crystal & symmetry & system & method & remark & result & experimental value \\
\hline
LaV4Al8 & I4/mmm & - & PBE & - & unit-cell edge length a 9.242 Å; lattice constant c 5.195 Å & - \\
2H-ScCuO2 & - & - & PBE & - & calculated minimum direct energy gap 2.457 eV & ScCuO2 (3-layer polytype, R-3m): optical gap 3.88 eV (powder, UV-vis absorption spectra) \\
Ga2AlNP2 & Imm2 & at 5 GPa & SevenNet-0 (machine-learned potential) & without LO-TO splitting & top zone-centre optical mode 489 cm^-1 & - \\
LiCo3O4 & Cmmm, no. 65 & at 20 GPa & PET-OMat-S (machine-learned potential) & - & mean atomic volume 8.2 Å3/atom & - \\
V3Pb & P63/mmc, no. 194 & +1% biaxial strain in the (0001) plane & PBEsol & - & mean atomic volume 15.9 Å3/atom & unstrained V3Pb (Pm-3n): volume 15.04 Å³/atom (diffraction) \\
MgZn4O5 & C2/m & -1.5% biaxial strain in the (001) plane & PBEsol & - & electron effective mass 0.22 m_e & - \\
silica & Ima2, no. 46 & +1% biaxial strain in the (001) plane & WC & - & mean atomic volume 17.7 Å3/atom & unstrained SiO2 (P3121): volume 12.56 Å³/atom (diffraction) \\
Sr3SeTe2 & P-6m2 & on the lattice of Ca3SeTe2 & r²SCAN & - & directionally averaged hole effective mass (harmonic mean) 0.508 m_e & - \\
HfGeSi2O8 & Imm2, no. 44 & -2% biaxial strain in the (001) plane & AM05 & - & directionally averaged hole effective mass (harmonic mean) 1.489 m_e & - \\
LiBiPb2O6 & P4/mmm, no. 123 & - & MACE-MPA-0 (machine-learned potential) & - & mean atomic volume 15.3 Å3/atom & - \\
Ru2MnPt3Ni2 & Cmmm & - & PET-OMat-S (machine-learned potential) & without LO-TO splitting & top zone-centre optical mode 224 cm^-1 & - \\
Au2AgSb & P-6m2, no. 187 & - & r²SCAN & doubtful: it includes the strain energy of another functional's geometry & E_form 0.05 eV atom⁻¹ & - \\
NaLaZn2Cd2P4 & Pm, no. 6 & +2% uniaxial strain along [010] & HSE06@PBE & - & calculated minimum direct energy gap 1.185 eV & - \\
Li2GeWO6 & P4/m, no. 83 & - & PBEsol & - & Hill shear modulus 113.1 GPa; isotropic Young's modulus in the Voigt–Reuss–Hill (VRH) scheme 278.0 GPa; elastic stiffness c11 279.8 GPa; elastic stiffness c12 112.2 GPa; elastic stiffness c13 75.80 GPa & - \\
In5AlN3As3 & Cm & +2.25% uniaxial strain along [010], other dimensions held & SevenNet-0 (machine-learned potential) & - & elastic strain energy 2.598 meV/atom; uniaxial stress (tension positive) 1.744 GPa & - \\
ordered AlSe0.5S0.5 & P-6m2, no. 187 & - & r²SCAN & - & electron effective mass 0.51 m_e & - \\